Calculated properties

Ir2Si (Fm-3m) by MACE-MPA-0 (machine-learned potential) -> volume per atom 15.1 A^3/atom
Ca2FeNi3P4 (P-4m2) by HSE06 (remark: not the ground state; doubtful: the cell isn't fully relaxed) -> volume per atom 14.9 A^3/atom
Sc₄ZrCd₅ (P4/mmm) by MACE-MPA-0 (machine-learned potential) -> volume per atom 22.2 A^3/atom
Au₂GaSn₂ (Cmc2₁), +1.2% uniaxial deformation along [010] by MACE-MPA-0 (machine-learned potential) -> volume per atom 25.2 A^3/atom
indium vanadate-V, ε_biax = +0.8% in the (001) plane by r2SCAN -> volume per atom 11.1 A^3/atom [observed: unstrained InVO4 (Cmcm): volume = 13.53 Å³/atom (diffraction)]
B2 ruthenium aluminide (Pm-3m) by LDA -> volume per atom 13.0 A^3/atom [observed: volume = 13.39 Å³/atom (diffraction)]
cesium cyanide (Pmmn) by MACE-MPA-0 (machine-learned potential) -> volume per atom 31.4 A^3/atom
ZrNiAuSi2 (I-4m2) by r²SCAN+rVV10 -> volume per atom 15.1 A^3/atom
Hg₃Zn₅S₆Se₂ (P3m1), ε_biax = +0.8% in the (0001) plane by r2SCAN -> volume per atom 22.8 A^3/atom
Zr₂Co₃NiSi₄ (C222) by PET-OMat-S (machine-learned potential) -> volume per atom 13.6 A^3/atom
Fe₄NiGa₂ (R-3m) by r2SCAN -> volume per atom 12.0 A^3/atom
VPd5 (Cmmm) by PBEsol -> volume per atom 14.2 A^3/atom
HfSn₃S₇Se (R3m), ε_biax = -0.8% in the (0001) plane by MACE-MPA-0 (machine-learned potential) -> volume per atom 24.2 A^3/atom
Tl₂AsBi (I-42d), ε_biax = +1.2% in the (110) plane by r2SCAN -> volume per atom 36.1 A^3/atom
ZnSn2O3 (P4mm) by r²SCAN+D3(BJ) -> volume per atom 16.9 A^3/atom
Hf₃NbO₈ (Cmmm) by PET-MAD-S 1.6 (machine-learned potential) -> volume per atom 10.6 A^3/atom